{"formula": "orthorhombic SiO2", "sg": "#20", "xc": "HSE06@PBE", "calculated direct band gap [eV]": 7.517, "expt.": "SiO2 (P42/mnm): optical gap = 8.75 eV (single crystal, 290 K, optical absorption threshold)"}
{"formula": "3C-SiC", "sg": "F-43m", "case": "(110) surface, 9.3 Å film, hydrogen-capped", "xc": "PBE", "calculated direct band gap [eV]": 2.049, "expt.": "bulk SiC (cubic, F-43m): smallest direct gap = 6.0 eV (300 K)"}
{"formula": "trigonal GaAlN2", "sg": "#156", "case": "(11-20) facet, 9.4 Å film", "xc": "PBE+D3", "calculated direct band gap [eV]": 2.331}
{"formula": "rhombohedral InGaO3", "sg": "#148", "xc": "PBE", "calculated direct band gap [eV]": 1.723, "expt.": "InGaO3 (β-Ga2O3 type, C2/m): band gap = 3.3 eV (approximate)"}
{"formula": "tetragonal Cd2ZnS2Se", "sg": "#119", "case": "(100) facet, 8.1 Å film", "xc": "HSE06@PBE", "calculated direct band gap [eV]": 2.394}
{"formula": "rock-salt PbTe", "sg": "Fm-3m", "case": "(001) surface, 16.4 Å film", "xc": "PBEsol", "calculated direct band gap [eV]": 0.631, "expt.": "bulk PbTe (rocksalt, Fm-3m): smallest direct gap = 0.32 eV (300 K)"}
{"formula": "orthorhombic In2GaAsSb2", "sg": "#44", "case": "(010) facet, 20.2 Å film", "xc": "r2SCAN", "remark": "doubtful: the gap is so narrow that the bands may be crossed or inverted", "calculated direct band gap [eV]": 0.040}
{"formula": "tetragonal HfTiO4", "sg": "#119", "xc": "HSEsol", "calculated direct band gap [eV]": 4.103}
{"formula": "GeSb2Se2Te2", "sg": "R3m", "xc": "rev-vdW-DF2", "calculated direct band gap [eV]": 0.345}
{"formula": "trigonal TiSiC2", "sg": "#156", "xc": "r2SCAN", "calculated direct band gap [eV]": 1.235}
{"formula": "cotunnite (PbCl2)", "xc": "HSE06@PBE", "calculated direct band gap [eV]": 5.003, "expt.": "band gap = 4.86 eV (orthorhombic, 5 K, from n=1 and n=2 excitons, assumed hydrogenic, exciton series)"}
{"formula": "monoclinic GeSiO4", "sg": "#7", "xc": "PBE+D3", "calculated direct band gap [eV]": 4.581}
{"formula": "phenacite-type Ge3N4", "case": "(0001) facet, 4.6 Å film", "xc": "HSE06@PBE", "calculated direct band gap [eV]": 1.504}
{"formula": "tetragonal NbNO", "sg": "#109", "xc": "HSE06@PBE", "calculated direct band gap [eV]": 2.804, "expt.": "NbNO (P21/c): band gap = 2.1 eV (film)"}
{"formula": "InN", "case": "thin (11-20)-oriented layer, about 7 Å thick, with Al for the outermost In", "xc": "r2SCAN", "calculated direct band gap [eV]": 1.548}
{"formula": "rocksalt RbF", "sg": "#225", "case": "(001) facet, 11.2 Å film", "xc": "HSE06@PBE", "calculated direct band gap [eV]": 6.847, "expt.": "bulk RbF (rock salt, Fm-3m): band gap = 10.3 eV (mostly low-temperature values)"}
{"formula": "Si3C5", "sg": "Cm", "case": "sheet, 2 layers", "xc": "LDA", "calculated direct band gap [eV]": 0.655}
{"formula": "MgHgZnS3", "sg": "P3m1", "case": "(11-20) surface, 7.9 Å film", "xc": "HSE06@PBE", "calculated direct band gap [eV]": 2.861}
{"formula": "orthorhombic GeSnO4", "sg": "#65", "case": "(010) facet, 6.6 Å film", "xc": "PBEsol", "calculated direct band gap [eV]": 1.340}
{"formula": "WSSe", "sg": "R3m", "case": "sheet, 2 layers", "xc": "LDA", "calculated direct band gap [eV]": 1.271, "expt.": "WSSe (alloy, P63/mmc): optical gap = 1.77 eV (1 layer, micro-photoluminescence peak)"}
{"formula": "hexagonal GeO2", "xc": "WC", "calculated direct band gap [eV]": 3.379, "expt.": "band gap = 6.6 eV (hexagonal, quartz type)"}
{"formula": "monoclinic WMoS2Te2", "sg": "#8", "case": "freestanding sheet, 2 layers", "xc": "HSE06@PBE", "calculated direct band gap [eV]": 1.635}
{"formula": "GeBiSbTe4", "sg": "R3m", "xc": "rev-vdW-DF2", "calculated direct band gap [eV]": 0.367, "expt.": "GeBiSbTe4 (trigonal, R-3m): band gap = 0.2 eV"}
{"formula": "monoclinic NbVO5", "sg": "#8", "case": "(010) facet, 3.7 Å film", "xc": "HSE03", "calculated direct band gap [eV]": 3.531}
{"formula": "monoclinic Mg4ZnS5", "sg": "#12", "case": "(100) facet, 10.6 Å film", "xc": "r2SCAN", "calculated direct band gap [eV]": 1.635}
{"formula": "fluorite CdF2", "xc": "HSE06@PBE", "calculated direct band gap [eV]": 5.490, "expt.": "smallest direct gap = 8.7 eV"}
{"formula": "orthorhombic TaNbO5", "sg": "#31", "case": "(100) facet, 3.8 Å film", "xc": "PBEsol", "calculated direct band gap [eV]": 2.912}
{"formula": "HfO2", "sg": "P42/nmc", "case": "(100) surface, 10.7 Å film", "xc": "PBEsol", "calculated direct band gap [eV]": 3.791, "expt.": "bulk HfO2 (phase not stated): smallest direct gap = 5.9 eV"}
{"formula": "hexagonal NaNbSeS", "sg": "#187", "case": "(11-20) facet, 8.5 Å film", "xc": "HSEsol", "calculated direct band gap [eV]": 0.643}
{"formula": "rhombohedral GeTe", "case": "(11-20) facet, 6.2 Å film", "xc": "HSE06@PBE", "calculated direct band gap [eV]": 0.962}
{"formula": "rhombohedral SnGe3", "sg": "#160", "case": "(11-20) facet, 6.3 Å film, hydrogen-capped", "xc": "PBEsol", "calculated direct band gap [eV]": 1.375}
{"formula": "thortveitite-type Cd2V2O7", "case": "(110) facet, 5.5 Å film", "xc": "PBE0", "calculated direct band gap [eV]": 4.919}